Simulation summary

Ta₂NbCoWMo₄ (No. 8)
functional: PBEsol+DMFT
calculated band-gap energy: 0.00 eV

Ag2PdCoF6 (P-1), (110) surface, 12.8 Å film
functional: HSEsol
calculated band-gap energy: 0.48 eV

Cs2Pt3Te4 (Fmmm)
functional: HSEsol
calculated band-gap energy: 1.80 eV

Ti3VAl2N2 (P3m1)
functional: hybrid DFT (HSE06)
calculated band-gap energy: 0.00 eV

CeNiSb2 (P4/nmm), (100) surface, 13.0 Å film
functional: hybrid DFT (HSE06)
calculated band-gap energy: 0.00 eV

Mg₃SnSe₄ (No. 121)
functional: DFT (PBEsol)
calculated band-gap energy: 1.01 eV

GdB₂, (112̄0) slab, around 8 angstroms thick, outermost gadolinium swapped out for yttrium
functional: HISS
calculated band-gap energy: 0.00 eV

Mg₄La₂IrRh (No. 38)
functional: TM
calculated band-gap energy: 0.00 eV

Ta2Mo (I4/mmm), (110) surface, 6.8 Å film
functional: PBEsol+DMFT
calculated band-gap energy: 0.00 eV

ZrSHBr (No. 160)
functional: GW (G₀W₀@r2SCAN)
calculated band-gap energy: 3.27 eV

Ba₃La₆Co₂Cu (No. 162)
functional: PBEsol+DMFT
calculated band-gap energy: 0.00 eV

(001)-oriented Sc₃Se₂S surface (No. 71), 17.1 Å thin film
functional: hybrid DFT (HSE06)
calculated band-gap energy: 0.00 eV

YTi2Ir2 (I4/mmm), (100) surface, 8.4 Å film
functional: hybrid DFT (HSE06)
calculated band-gap energy: 0.00 eV

Li₃TaO₄ (No. 12)
functional: HISS+SOC
calculated band-gap energy: 5.12 eV
expt.: Li3TaO4 (alloy, Fm-3m): band gap 4.65 eV

(100)-oriented Co₃Ag₂Al surface (No. 12), 4.1 Å thin film
functional: WC
calculated band-gap energy: 0.00 eV

Mg3RhGa2 (Immm), (001) surface, 7.7 Å film
functional: hybrid DFT (HSE06)
calculated band-gap energy: 0.00 eV

(010)-oriented Pb₃SeTe₂ surface (No. 59), 9.5 Å thin film
functional: rSCAN
calculated band-gap energy: 1.01 eV

CdPbP2 (I-42d)
functional: hybrid DFT (HSE06)
calculated band-gap energy: 0.18 eV

Ba5Mg4Ga, (110) film, about 9 Å thick ({110} on the underlying cubic axes)
functional: hybrid DFT (HSE06)
calculated band-gap energy: 0.00 eV

Ba₈Ca (No. 139)
functional: HISS
calculated band-gap energy: 0.00 eV

(010)-oriented Al₂B₂N₃As surface (No. 8), 5.3 Å thin film
functional: DFT (PBEsol)
calculated band-gap energy: 1.24 eV

NbV5W4 (P4/mmm), (110) surface, 6.5 Å film
functional: DFT (r2SCAN)
calculated band-gap energy: 0.00 eV

TiNbAu (No. 129)
functional: rMS-RPBEl
calculated band-gap energy: 0.00 eV

LaPt₂ZnSi (No. 129)
functional: DFT (r2SCAN)
calculated band-gap energy: 0.00 eV